Simulation summary

According to HSE06+BSE, BiMnCsCl6 (space group P312) has a binding energy of the lowest direct exciton of 1.334 eV, an energy of the lowest bright exciton of 3.299 eV and a refractive index at 589 nm with excitons of 1.873.

At the HSE06+BSE level, zinc difluoride (ZnF2) (space group Fm-3m) shows a binding energy of the lowest direct exciton of 0.934 eV and a refractive index at 589 nm with excitons of 1.631. In the lab, ZnF2 (rutile, P42/mnm) shows a refractive index of 1.497 (single crystal).

According to G0W0+BSE, BaAl2ZrO6 (space group R32) has a binding energy of the lowest direct exciton of 0.555 eV, an energy of the lowest bright exciton of 4.378 eV and a refractive index at 589 nm with excitons of 2.120.

At the HSE06+BSE level, C2H3CuClN (space group P21/m) shows a binding energy of the lowest direct exciton of 1.636 eV, an energy of the lowest bright exciton of 2.454 eV and an onset of strong absorption (10 per μm) of 2.786 eV.

According to G0W0+BSE, potassium hexafluorophosphate (KPF6) (space group R-3) has a binding energy of the lowest direct exciton of 3.062 eV, an energy of the lowest bright exciton of 10.70 eV and a refractive index at 589 nm with excitons of 1.379.

At the HSE06+BSE level, COS (space group R3m) (at 2 GPa) shows a binding energy of the lowest direct exciton of 3.216 eV, an energy of the lowest bright exciton of 4.953 eV and a refractive index at 589 nm with excitons of 1.901. As measured, COS (R3m) has a refractive index of 1.574 (film, at 670 nm, 50 K, two-angle laser interferometry).

At the G0W0+BSE level, alpha-nitrogen (N) (input structure: Pa-3) shows a binding energy of the lowest direct exciton of 6.431 eV, an energy of the lowest bright exciton of 12.25 eV and a refractive index at 589 nm with excitons of 1.294. As measured, N2 (Pa-3) has a refractive index of 1.22 (film, at 632.8 nm, 20 K).

At the G0W0+BSE level, xenon (Xe) (space group Im-3m) (under 1.5 GPa pressure) shows a binding energy of the lowest direct exciton of 0.897 eV, an energy of the lowest bright exciton of 8.566 eV, an onset of strong absorption (10 per μm) of 8.315 eV, a reflectance at 589 nm of 5.881 %, a refractive index at 589 nm of 1.640 and a refractive index at 193 nm of 1.913. In experiments on Xe (solid, Fm-3m) at ambient pressure, the exciton binding energy is 1 eV (Γ(3/2) exciton series, VUV absorption exciton series) and the refractive index is 1.485 (at 589 nm, 80 K).

At the HSE06+BSE level, AsOF (space group P21) (+1% (010) biaxial strain) shows a binding energy of the lowest direct exciton of 1.275 eV, an energy of the lowest bright exciton of 4.376 eV and a refractive index at 589 nm with excitons of 1.943.

According to HSE06+BSE, tetrafluoromethane (CF4) (space group Cmc21) has a binding energy of the lowest direct exciton of 3.591 eV, an energy of the lowest bright exciton of 9.152 eV and a refractive index at 589 nm with excitons of 1.332.

According to HSE06+BSE, SrGeH6 (space group Fm-3m) has a binding energy of the lowest direct exciton of 0.821 eV.

At the HSE06+BSE level, W2SrBaO8 (space group I-4) shows a binding energy of the lowest direct exciton of 2.000 eV, an energy of the lowest bright exciton of 4.623 eV and a refractive index at 589 nm with excitons of 1.929.